Calculated properties

Ag2CuSn in Pm, -0.8% uniaxial strain along [010] by PBE => cell volume per atom 17.9 Å^3/atom
Pb2OBr2 in Cmmm by PBE => ΔEf -0.92 eV atom⁻¹ [measured: Pb2OBr2 (phase not stated): formation enthalpy = -511.7 kJ/mol (298 K)]
LaMnCu in Imma by PBE (remark: not the ground state) => density of states within about 0.2 eV of the Fermi energy 1.265 states/eV per atom, near-EF spin polarization -39.79 %, maximum local spin moment 3.037 μ_B
ZrSi3O8 in R3m, on the lattice of GeSi3O8 by PBEsol => average nearest-neighbor distance 1.587 angstrom, avg. NN distance at the Zr site (4 neighbors) 1.851 angstrom
Cd6S3SeTe2 in P3m1 by r2SCAN+D3(BJ) => calculated band gap 0.29 eV
TiV3O6 in R3, +0.5% biaxial strain in the (0001) plane by HSEsol => maximum local spin moment 1.774 μ_B
KAgBr2 in P-3m1 by PBEsol => frequency of the lowest Γ-point optical mode (negative values denote imaginary frequencies) 63.50 cm-1
CrSBr (chromium sulfide bromide) in Pmmn, at 6 GPa by HSEsol => maximum local spin moment 3.057 μ_B [measured: CrSBr (orthorhombic FeOCl-type, Pmmn) at ambient pressure: ordered moment = 3.09 μB (for Cr, 1.8 K, neutron powder diffraction)]
Ge2S3Se in P3m1 by PET-OMAD-S+D3(BJ) (machine-learned potential) => cell volume per atom 18.7 Å^3/atom
MnGe3S2Se2 in Imm2 by PBE => calculated band gap 0.00 eV
Ni2In3 in P-3m1, at 9 GPa by PBEsol => relative change in volume ΔV/V0 -6.625 %
Ga5InN4As2 in P3m1 by PBEsol => density of states within about 0.4 eV of the Fermi energy 0.136 states/eV per atom
TiO2 (titanium dioxide) in P3121 by PBEsol => calculated band gap 3.39 eV [measured: TiO2 (phase not stated): band gap = 3.2 eV]
In2Ga3As5 in C2 by HSEsol => calculated direct gap Eg,dir 0.837 eV [measured: Ga0.6In0.4As (alloy, F-43m): band gap = 0.9 eV (polycrystal, direct, n-type, extrapolated to 0 K, optical absorption)]
Mg2SSe in P4/mmm, -0.75% uniaxial strain along [110] by WC => directional harmonic mean hole mass ⟨1/mh*⟩⁻¹ 0.410 m0
SI2 (sulfur diiodide) in P42/mnm by LDA => elastic tensor component C44 -0.12 GPa
CuAu-ordered InGaSb2 by LDA => frequency of the lowest Γ-point optical mode (negative values denote imaginary frequencies) 41.31 cm-1
L12 Ni3Pt in Pm-3m by PBEsol => ΔEf -0.07 eV atom⁻¹
CdAs2 in I4122, +3% biaxial strain in the (001) plane, other dimensions held by PBEsol (remark: without LO-TO splitting) => top zone-centre optical mode 245 cm-1
Ge3Si3N8 in R3 by r²SCAN => average electron effective mass 0.35 m0
TiSnSSe3, sheet by PBEsol => work function φ 5.79 eV
PdHg2Zn in Pmm2 by PBEsol => maximum first-shell Hg–neighbour separation r_max 3.094 angstrom
ZrSeTe, free-standing 2D crystal by PBEsol => density of states within about 0.2 eV of the Fermi energy 0.267 states/eV per atom, mean 2D Young's modulus 46.04 N/m
Hf2Mo2C3 in R3m, +1% biaxial strain in the (11-20) plane by PBE => (11-20) out-of-plane strain -0.766 %